First-principles data

With GGA-PBEsol, we obtain for TiPd2Cd in P4/mmm a density of states N(E) averaged over approximately EF ± 0.2 eV of 0.828 states/eV per atom and a mean carrier speed at the Fermi energy of 3.223 10⁵ m/s.

With PET-OMAD-S (machine-learned potential), we obtain for SnHfTe4 in Imma (remark: without LO-TO splitting) a highest Γ-point phonon frequency of 169 cm-1.

With HSE06@PBE, we obtain for A-type lutetium oxide in P-3m1 a computed electronic band gap of 5.81 eV. In experiments on Lu2O3 (cubic, Ia-3), the band gap is 5.8 eV.

Calculations on Hg4Zn4S7Se in P3m1 (-3% uniaxial strain along [0001]) with GGA-PBE yield a mean atomic volume of 23.6 Å³/atom.

Calculations on PtAg2Ir3 in P4mm with PET-OMat-S (machine-learned potential) yield a mean atomic volume of 15.7 Å³/atom.

Calculations on ZnCd3Se2Te2 in Cm (-1% axial strain in the [001] direction) with Stillinger-Weber (force field) yield a mean atomic volume of 29.2 Å³/atom.

With Tersoff (force field), we obtain for wurtzite zinc oxide (+3% (0001) biaxial strain) a mean atomic volume of 12.2 Å³/atom. Experimentally, unstrained ZnO (P63mc) has a volume of 11.90 Å³/atom (293 K, diffraction).

With PET-OMat-S (machine-learned potential), we obtain for Cd3ZnSe4 in P-43m a polycrystalline longitudinal sound velocity of 3.638 km s⁻¹, a transverse elastic wave velocity in the polycrystal of 1.839 km s⁻¹ and a θD^el of 201.6 K.

With PBE+D3(BJ), we obtain for Nb3Br8 in R-3m (+2% biaxial strain in the (0001) plane, other dimensions held) (remark: doubtful: the gap is so narrow that the bands may be crossed or inverted) a computed Eg (direct) of 0.077 eV. In experiments on unstrained Nb3Br8 (layer-dimerized low-temperature phase, R-3m), the optical gap is 0.37 eV (single crystal, FTIR transmission spectroscopy).

With GGA-PBEsol, we obtain for NiCoC2 in P4/mmm (lattice fixed to that of CoNiB2) a density of states N(E) averaged over approximately EF ± 0.2 eV of 0.621 states/eV per atom, a mean carrier speed at the Fermi energy of 4.483 10⁵ m/s, a spin polarisation in the vicinity of the Fermi level of -11.89 % and a largest local magnetic moment (spin contribution) of 0.704 μ_B.

Calculations on SnPb2GeF8 in P4mm with DFT-LDA yield a hole effective mass mh* harmonically averaged over directions of 3.073 mₑ.

With DFT-LDA, we obtain for SnSi4Ge5 in I-4m2 (remark: doubtful: the gap is so narrow that the bands may be inverted) an average electron effective mass of 0.28 mₑ.

Calculations on Sr2HfTiO6 in P4/mmm (at 6 GPa) with mBJ (remark: doubtful) yield an average electron effective mass of 0.90 mₑ.

Calculations on a 2D form of MoWS4 (uniaxial strain εyy = -0.75%, y in-plane and ⊥ shortest lattice vector) with GGA-PBE yield an ionization energy of 5.83 eV.

Calculations on ZnMg3O4 in R-3m with GGA-PBE yield a unit cell dimension a of 3.022 Å, a cell parameter along the c axis of 29.55 Å, a mass density of 4.313 g/cm³, an average distance from each atom to its closest neighbor of 2.127 Å, a shortest center-to-vertex distance in the O coordination polyhedron of 2.114 Å and a distance from oxygen to the furthest atom in its first coordination sphere of 2.166 Å.

With GGA-PBEsol, we obtain for a 2D form of SbNbC2 (uniaxial strain εyy = +1.2%, y in-plane and ⊥ shortest lattice vector) an average electron effective mass of 0.28 mₑ.

With GGA-PBE, we obtain for LaScO3 in R-3c (on the lattice of LaLuO3) a hole effective mass mh* harmonically averaged over directions of 0.881 mₑ.

Calculations on silver tantalate in Pm-3m with HSE06@PBE yield a computed Eg (direct) of 4.161 eV.

Calculations on LiNbO3-type magnesium metasilicate (-1.2% (0001) biaxial strain) with GGA-PBE yield a hole effective mass mh* harmonically averaged over directions of 1.732 mₑ, an energy relative to the unstrained structure of 4.554 meV atom⁻¹ and an average in-plane stress (tensile positive) of -6.758 GPa.

Calculations on GaSrLi3Te4 in P-43m with GGA-PBEsol yield a hole effective mass mh* harmonically averaged over directions of 0.832 mₑ, a Voigt–Reuss–Hill shear modulus of 9.51 GPa, a Young's modulus E in the Hill approximation of 25.95 GPa, a C11 of 47.53 GPa and a C12 of 24.02 GPa.

With r²SCAN, we obtain for Zr5CN4 in C2/m (+2% biaxial strain in the (100) plane) a density of states N(E) averaged over approximately EF ± 0.2 eV of 0.286 states/eV per atom, an energy relative to the unstrained structure of 14.94 meV atom⁻¹ and an average in-plane stress (tensile positive) of 9.732 GPa.

With GGA-PBEsol, we obtain for YZnIn in Imma a wavenumber of the lowest-lying optical phonon at the Brillouin zone centre (negative if imaginary) of 50.87 cm-1.

Calculations on Ga3NPAs in Cm (-0.5% (001) biaxial strain) with GGA-PBEsol yield a unit cell dimension a of 12.16 Å, a unit cell dimension b of 3.656 Å, a cell parameter along the c axis of 10.34 Å, a mass density of 5.237 g/cm³, an average distance from each atom to its closest neighbor of 2.110 Å and a shortest center-to-vertex distance in the P coordination polyhedron of 2.322 Å.

With HSE06@PBE, we obtain for Zn2CdMgO4 in Cm a computed electronic band gap of 2.41 eV.

Calculations on GeSi2 in P3m1 (-1.6% (11-20) biaxial strain) with GGA-PBEsol yield a wavenumber of the lowest-lying optical phonon at the Brillouin zone centre (negative if imaginary) of 67.70 cm-1.

With GGA-PBE, we obtain for Zr2LaNaO6 in P4/mmm (remark: doubtful) a hole effective mass mh* harmonically averaged over directions of 1.722 mₑ.

With GGA-PBE, we obtain for Ti2VHfO8 in P422 (lattice fixed to that of HfZrTi2O8) a net magnetic moment μ of 0.08 μB/atom.

With PET-OMat-S (machine-learned potential), we obtain for alpha-calcium digermanide a mean atomic volume of 24.1 Å³/atom.

Calculations on CuGe2Pb3O6 in P4mm with HSE (remark: doubtful: a missing or small moment may come from starting with too little spin, or none) yield a computed electronic band gap of 0.00 eV.

With PET-OMat-S (machine-learned potential), we obtain for Ti4ZrHfN6 in P3m1 a heat of formation of -1.76 eV per atom.

With PET-MAD-S 1.6 (machine-learned potential), we obtain for GaInNAs in P3m1 a mean atomic volume of 18.9 Å³/atom.

Calculations on Ga2BiLaO6 in P4/mmm (at p = 6 GPa) with GGA-PBE yield a relative volume change of -3.179 %.